Simulation summary

* Magnéli phase O9V5: r2SCAN0 spin magnetic moment μS on the vanadium atom 1.55 Bohr magnetons
* orthorhombic ClOTi (space group #59): r²SCAN bulk modulus B 28 GPa [experiment: bulk modulus = 31 GPa (orthorhombic layered oxyhalide, ambient-pressure phase, 300 K, synchrotron x-ray powder diffraction)]